With PBEsol, we obtain for ordered TiTa0.5Nb0.5Al6 (Pmmm, No. 47) (-2% uniaxial strain along [100]) a volume of 15.5 Å³ per atom. Experiment gives YH2 (Fm-3m) a volume of 11.71 Å³/atom (diffraction). Calculations on delta-yttrium(II) hydride with AM05 yield a volume of 11.4 Å³ per atom. With PBE+D3(BJ), we obtain for Sn2SeTe3 (P3m1) a volume of 29.4 Å³ per atom. With MACE-MPA-0 (machine-learned potential), we obtain for Ni12PtFeMn2 (Pmmm, No. 47) (-1% biaxial strain in the (010) plane) a volume of 11.5 Å³ per atom.